Rh2Cu3 (space group R-3m), +0.5% biaxial strain in the (0001) plane by SG4 -> electronic density of states near the Fermi level (within about 0.2 eV) 0.863 states/eV per atom, strain energy 0.808 meV atom⁻¹, direction-averaged in-plane stress σip (positive for tension) 2.051 GPa
ScPO4 (space group Cmmm), on the lattice of ScSbO4 by HSE06 -> calculated E_gap 1.79 eV [experiment: unstrained ScPO4 (I41/amd): optical gap 7.0 eV (single crystal, excitonic)]
TiAg (space group Pmma), -2.4% biaxial strain in the (010) plane by PET-OMat-S (machine-learned potential) (remark: without LO-TO splitting) -> highest optical phonon frequency at Γ 219 1/cm
SrPd5 (space group P6/mmm) by vdW-DF2 -> E_form -0.48 eV atom⁻¹
PdGeSe4 (space group P2/m) by r2SCAN+rVV10 -> E_form -0.27 eV atom⁻¹
SrScAgSe3 (space group Cmcm) by r2SCAN -> effective mass of electrons 0.79 mₑ
Ge (space group P21/m) by r2SCAN -> ρ_calc 5.108 g/cm3, mean distance to the closest neighbouring atom 2.438 Å, lattice parameter along the a axis 6.409 Å, b 4.021 Å, c lattice constant 9.487 Å, conventional unit cell angle β 105.0 ° [experiment: Ge (Fd-3m): density 5.323 g/cm³ (at STP)]
SrAg4P2 (space group R-3m) by PBEsol -> elastic constant C33 104.1 GPa, elastic constant C44 26.08 GPa, VRH Poisson's ratio 0.353, polycrystalline P-wave velocity 3.939 km s⁻¹, transverse elastic wave velocity in the polycrystal 1.877 km s⁻¹, Debye temperature from elastic constants 235.5 K
MgScGa (space group P63/mmc) by PET-OMat-S (machine-learned potential) -> bulk modulus B0 66 GPa
Sr4ZnCdP2As2 (space group Pm) by PBEsol -> volume per atom 27.9 Å³/atom
Ti6IrBi (space group Pm-3) by HSE06 (remark: without LO-TO splitting) -> highest optical phonon frequency at Γ 348 1/cm
MgZrZn (space group P4/nmm), +3.6% biaxial strain in the (001) plane, other dimensions held by SCAN -> electronic density of states near the Fermi level (within about 0.2 eV) 0.672 states/eV per atom